DFT results

Compound	Space group	System	Functional	Remark	Highest-frequency Γ mode without LO–TO splitting [cm⁻¹]	expt.
SnO2	P63mc	+3% biaxial strain in the (0001) plane	PBE+D3(BJ)	without LO-TO splitting	504	unstrained SnO2 (rutile, P42/mnm): highest zone-centre phonon 779.5 cm⁻¹ (powder, 80 K, Raman spectroscopy)